DFT results

formula & space group & case & lab value & functional & remark & calculated band gap [eV] \\
\hline
monoclinic Ti$_{4}$W & P2$_{1}$/m & - & - & HSE12s & - & 0.00 \\
tetragonal LaPdZnGe$_{2}$(100) surface & I$\bar{4}$m2 & film thickness 8.4 Å & - & MS-PBEl & - & 0.00 \\
MgSc$_{2}$Ir & - & film with its surfaces parallel to the (110) planes, roughly 9 angstroms thick, using the ordered phase's crystallographic axes, outermost iridium atoms replaced by cobalt & - & HISS & - & 0.00 \\
yttrium manganese silicide (YMn2Si) & R3m & (11-20) surface plane, 9.6 Å slab & - & PBEsol & doubtful & 0.00 \\
monoclinic ordered Sb$_{2}$S$_{1.5}$Te$_{1.5}$ & Cm & - & - & HSE06+D3(BJ) & - & 0.53 \\
LaYIrGa & Amm2 & (010) surface, 10.4 Å film & - & BLYP & - & 0.00 \\
orthorhombic ordered SrSe$_{0.25}$Te$_{0.75}$ & Cmmm & - & - & HSEsol & - & 2.42 \\
orthorhombic SrMg$_{4}$Ga$_{2}$(100) surface & Cmmm & film thickness 9.0 Å & - & HISS & - & 0.00 \\
monoclinic TiCr$_{3}$C$_{2}$N$_{2}$ & C2/m & - & - & PBEsol+DMFT & - & 0.00 \\
Ta$_{3}$WMo$_{2}$ & - & film with its surfaces parallel to the (100) planes, roughly 9 angstroms thick, using the ordered phase's crystallographic axes, outermost molybdenum atoms replaced by niobium & - & PBEsol & - & 0.00 \\
cubic TaRuCoGa(110) surface & F$\bar{4}$3m & film thickness 4.3 Å & - & r²SCAN & - & 0.00 \\
Pd3CuO & Pm-3m & - & - & PBEsol+SOC & - & 0.00 \\
monoclinic ordered Ge$_{0.375}$Sn$_{0.375}$Si$_{0.25}$ & Cm & - & - & r²SCAN+rVV10 & - & 0.30 \\
trigonal Pb$_{2}$Sn$_{4}$S$_{3}$Se$_{3}$(10$\bar{1}$0) surface & P$\bar{3}$m1 & film thickness 10.8 Å & - & BEEF-vdW & - & 0.45 \\
InGaS3 & Cmc21 & sheet, 1 layer & bulk InGaS3 (P61): band gap 2.73 eV (imaging spectroscopic ellipsometry) & HLE17 & - & 2.58 \\
V10Mn & C2/m & (100) surface, 6.9 Å film & - & r²SCAN+rVV10 & - & 0.00 \\